Computed values

Crystal	Space group	System	Theory	V/N [Å^3/atom]	lab value
HfTiAs	Cmm2, orthorhombic	SL with (m, n) = (2, 2)	PET-OMAD-S (machine-learned potential)	17.2	-
MgAs$_{2}$	I4$_{1}$22, tetragonal	-	SG4	23.4	-
USbTe	P4/nmm, tetragonal	-	PBEsol	26.5	volume 28.15 Å³/atom (diffraction)
Hg$_{2}$SnGeAs$_{4}$	I$\bar{4}$, tetragonal	-	r2SCAN	27.0	-
stannous oxide (SnO)	Pbcm, orthorhombic	-	r2SCAN+rVV10	17.7	SnO (P4/nmm): volume 18.13 Å³/atom (296 K, diffraction)
KBiSTe	P21/m	-	PBEsol	31.0	-
Mn4FeCoNi2	Pmmm	1 + 1 superlattice	PET-OMat-S (machine-learned potential)	10.6	-
Zr$_{3}$CuAuIn	P4/mmm, tetragonal	SL with (m, n) = (1, 1)	BEEF-vdW	20.1	-
B2 MgY	Pm$\bar{3}$m, cubic	-	WC	26.5	volume 27.65 Å³/atom (diffraction)
ordered Zr$_{0.5}$Ti$_{0.5}$Ge	Pmma, orthorhombic	-	WC	17.5	-
PtPdCo$_{3}$	Imm2, orthorhombic	-	MACE-MPA-0 (machine-learned potential)	13.1	-
1T-palladium ditelluride	-	-	r2SCAN+D3(BJ)+SOC	24.5	volume 23.90 Å³/atom (113 K, diffraction)
TaWRh4Ni2	Amm2	3 + 3 superlattice	HSE06	13.4	-
ordered Mo$_{0.5}$W$_{0.5}$	P4/mmm, tetragonal	SL with (m, n) = (3, 3)	PET-OMAD-S (machine-learned potential)	15.5	-
AlGaTe$_{3}$	Pmm2, orthorhombic	SL with (m, n) = (2, 2)	r2SCAN	35.8	-
Ni$_{2}$Pd$_{2}$Si	Cmmm, orthorhombic	SL with (m, n) = (1, 1)	SOGGA	13.0	-